Computed values

revPBE run on W3Pt (P2/m, #10) (remark: doubtful: it includes the strain energy of another functional's geometry) finished: formation energy = 0.11 eV/atom
rev-vdW-DF2 run on Li2AgAl (F-43m, #216), on the lattice of Li2AgIn finished: elastic constant C44 = 34.35 GPa, Poisson's ratio (Hill average) = 0.204, longitudinal speed of sound in a polycrystal = 3.925 km/s, transverse speed of sound in a polycrystal = 2.392 km/s, elastic Debye temperature = 301.0 K
DFT (PBEsol) run on KLaAu4O8 (I-4, #82), +1% biaxial strain in the (001) plane finished: theoretical smallest direct gap = 1.698 eV
LDA+U run on SiWO5 (I4mm, #107) (remark: doubtful) finished: mean electron effective mass = 1.06 m_e
DFT (PBE) run on h-MgO (P63/mmc), +2.25% uniaxial strain along [0001] finished: static dielectric constant = 9.1; vs expt.: unstrained MgO (phase not stated): static permittivity = 9.6 (77 K, microwave, typical value)
TPSS run on HfZr (Pm-3m, #221), at 3 GPa (remark: doubtful: it includes the strain energy of another functional's geometry) finished: enthalpy relative to the P-6m2 structure = 127.3 meV/atom
PBE+U run on SrMn2VO6 (C2/m, #12) finished: net magnetic moment = 0.90 μB/atom
PBE+D3(BJ) run on Ti2Cl3I3 (Pm, #6) finished: shortest distance from I to its first shell of neighbours = 2.752 Å, longest distance from I to its first shell of neighbours = 2.795 Å
DFT (PBEsol) run on YSc4N5 (I4/m, #87) finished: formation energy = -2.01 eV/atom
DFT (PBE) run on SrAl2SnO6 (P4/mmm, #123) finished: volume = 10.6 Å³/atom
r2SCAN meta-GGA run on Na4FeO3 (Cc, #9), no spin finished: theoretical band gap = 0.64 eV
DFT (PBE) run on PbGe9 (Imm2, #44) finished: volume = 25.8 Å³/atom
DFT (PBEsol) run on Hf2GeSiO8 (I-4, #82) finished: bulk modulus = 246 GPa
r2SCAN meta-GGA run on Mg4ZnCdO6 (Pm, #6), -0.5% biaxial strain in the (001) plane finished: energy relative to the unstrained cell = 0.611 meV/atom, mean in-plane stress, positive in tension = -1.889 GPa
MACE-MPA-0 (machine-learned potential) run on AuPSn2O6 (Pmm2, #25) finished: volume = 13.5 Å³/atom
PBE+D3(BJ) run on ZrTe5 (Cmcm), +3% uniaxial strain along [100] finished: lattice constant a = 4.092 Å, lattice constant b = 14.27 Å, lattice constant c = 13.45 Å, density = 6.167 g/cm³, mean distance to the nearest neighbour = 2.902 Å, shortest distance from Te to its first shell of neighbours = 2.786 Å; vs expt.: ZrTe5 (Cmcm): a = 3.96, b = 14.5, c = 13.78 Å (powder X-ray diffraction, on the paper's own axes); unstrained ZrTe5 (Cmcm): density = 6.079 g/cm³ (298 K, pycnometry)